PET-OMat-S (machine-learned potential) predicts that GdCoAgB2 (I-4m2) has an average volume per atom of 13.0 Å3/atom.
PBE+D3(BJ) gives zinc-blende InP (F$\bar{4}$3m) an average volume per atom of 25.6 Å3/atom. Experiment gives it a volume of 25.03 Å³/atom (diffraction).
PBE predicts that chalcopyrite CuGaTe$_{2}$ has an average volume per atom of 28.2 Å3/atom.
r²SCAN gives CaMn$_{2}$SbBi (P3m1) (remark: doubtful) a N(E) within ~0.2 eV of E$_{F}$ of 0.125 states/eV per atom.
PBEsol predicts that MgNd2Cu2 (P4/mbm) (-0.8% biaxial strain in the (001) plane) has an average volume per atom of 22.1 Å3/atom. Experiment gives unstrained MgNd2Cu2 (P4/mbm) a volume of 23.26 Å³/atom (diffraction).
rSCAN predicts that a two-dimensional crystal of TiSnS$_{4}$ has a computed direct band gap of 0.977 eV.
r2SCAN+rVV10 gives Bi$_{2}$Sb$_{2}$STe$_{5}$ (Pm) (remark: doubtful: it includes the strain energy of another functional's geometry) a formation energy from the elements of -0.20 eV per atom.
r²SCAN gives Co$_{4}$C$_{2}$AsCl (P$\bar{6}$m2) (P = 2 GPa) an average volume per atom of 10.7 Å3/atom.
r²SCAN predicts that Ti$_{2}$W$_{2}$AlC$_{3}$ (P3m1) (+1.5% (0001) biaxial strain) has an a of 3.093 Å, a c lattice constant of 23.48 Å, a mass density of 8.986 g/cm^3, an average distance from each atom to its closest neighbor of 2.224 Å, a shortest center-to-vertex distance in the Al coordination polyhedron of 2.777 Å and a maximum first-shell Al–neighbour separation r$_{max}$ of 3.093 Å.
SevenNet-l3i5 (machine-learned potential) gives FeCoNi2 (C2/m) a bulk modulus K of 182 GPa.
PBE predicts that PdNiSi$_{2}$ (P2$_{1}$/m) (+1.5% (001) biaxial strain) has an a of 5.500 Å, a cell length b of 3.465 Å, a c lattice constant of 5.828 Å, a mass density of 6.616 g/cm^3, an average distance from each atom to its closest neighbor of 2.355 Å and a shortest center-to-vertex distance in the Pd coordination polyhedron of 2.453 Å.
PBE predicts that spinel CuCo$_{2}$S$_{4}$ (-0.8% (001) biaxial strain) has an average volume per atom of 15.1 Å3/atom. In experiments on unstrained CuCo2S4 (Fd-3m), the volume is 15.14 Å³/atom (diffraction).